Calculated properties

1. zinc-blende ZnTe, +0.8% uniaxial strain along [111]: DD-r2SCANH theoretical lowest direct bandgap 2.448 eV; vs experimental value: unstrained ZnTe (F-43m): band gap = 2.26 eV (bulk)
2. YPd6Sb in P4/mmm, tetragonal: HSE06 theoretical Eg 0.0 eV
3. ZrTeS4 in P2/m, monoclinic: r2SCAN (remark: doubtful: it includes the strain energy of another functional's geometry) formation energy -0.9 eV/atom
4. chromatite (calcium chromate(VI)): PBEsol elastic stiffness coefficient c33 187.7 GPa, elastic stiffness coefficient c44 32.39 GPa, Poisson's ratio (Hill) 0.332, vL (polycrystal) 6.054 km/s, polycrystalline transverse sound velocity 3.038 km/s, θD^el 425.6 K
5. LaYMo2N6 in Pm, monoclinic, -1.2% uniaxial strain along [001]: r2SCAN volume per atom 16 Å^3/atom
6. K2PdS2 in Cmc2_1, orthorhombic: N12 volume per atom 24 Å^3/atom
7. HfTeSe in C2/m, monoclinic: PBEsol (remark: doubtful: it includes the strain energy of another functional's geometry) E_mix (ref. HfSe2 and HfTe2, both P-3m1) 2.805 meV per atom
8. Bi4O7 in P-1, +3% biaxial strain in the (100) plane, other dimensions held: HSE06 theoretical lowest direct bandgap 2.487 eV; vs experimental value: unstrained Bi4O7 (P-1): band gap = 1.89 eV (optical gap quoted from earlier work)
9. HgPbS2 in P-4m2, tetragonal, at 0.5 GPa: PBE0+SOC volume per atom 30 Å^3/atom
10. InAl3P2Sb2 in P3m1, trigonal: HISS theoretical lowest direct bandgap 1.337 eV, hole effective mass (harmonic mean over directions) 0.276 mₑ
11. Cd4PbSTe4 in R3m, rhombohedral: PBEsol hole effective mass (harmonic mean over directions) 0.340 mₑ
12. RbTlCuAuI4 in C2, monoclinic: PBEsol volume per atom 37 Å^3/atom
13. LaW2Al4 in I4/mmm, tetragonal: WC volume per atom 18 Å^3/atom
14. MgAg2GeTe4 in I-42m, tetragonal: HSE06 theoretical lowest direct bandgap 0.817 eV
15. NbPt in P4/mmm: HSE06 (remark: doubtful: it includes the strain energy of another functional's geometry) formation energy -0.8 eV/atom
16. Ag3Al5 in Pmm2: EAM (force field) Voigt–Reuss–Hill shear modulus 28.67 GPa, Hill Young's modulus EH 78.69 GPa, Poisson's ratio (Hill) 0.372, vL (polycrystal) 4.968 km/s, polycrystalline transverse sound velocity 2.242 km/s, θD^el 294.6 K
17. Ge2As2Te5 in P-3m1, trigonal: HISS theoretical Eg 0.6 eV
18. BaCaAu2Ag2 in P-3m1, trigonal, at 2 GPa: r2SCAN wavenumber of the lowest-lying optical phonon at the Brillouin zone centre (negative if imaginary) 49.24 1/cm
19. CdSiN2 in I-42d, tetragonal, at 2 GPa: r2SCAN (remark: without LO-TO splitting) highest optical phonon frequency at Γ 933 1/cm
20. Cu2HgSnTe4 in I-42m, tetragonal: PBEsol formation energy -0.1 eV/atom
21. zirconium disulphide in Pca2_1, orthorhombic: r2SCAN calculated density 4.253 g/cm3, ⟨dNN⟩ 2.540 Å, lattice parameter a 6.431 Å, cell parameter along the b axis 6.105 Å, length of lattice vector c 6.180 Å, average distance from the Zr site to its 7 nearest neighbors 2.633 Å; vs experimental value: ZrS2 (phase not stated): density = 3.87 g/cm³ (hexagonal)
22. In2Al3P5 in I-4m2, tetragonal, at 2 GPa: r2SCAN (remark: without LO-TO splitting) highest optical phonon frequency at Γ 462 1/cm
23. tungsten diphosphide in Cmc2_1, orthorhombic, +2% biaxial strain in the (001) plane: PBEsol volume per atom 15 Å^3/atom; vs experimental value: unstrained WP2 (Cmc21): volume = 14.64 Å³/atom (diffraction)
24. RbAcSeTe in R3m: PBEsol (remark: without LO-TO splitting) highest optical phonon frequency at Γ 131 1/cm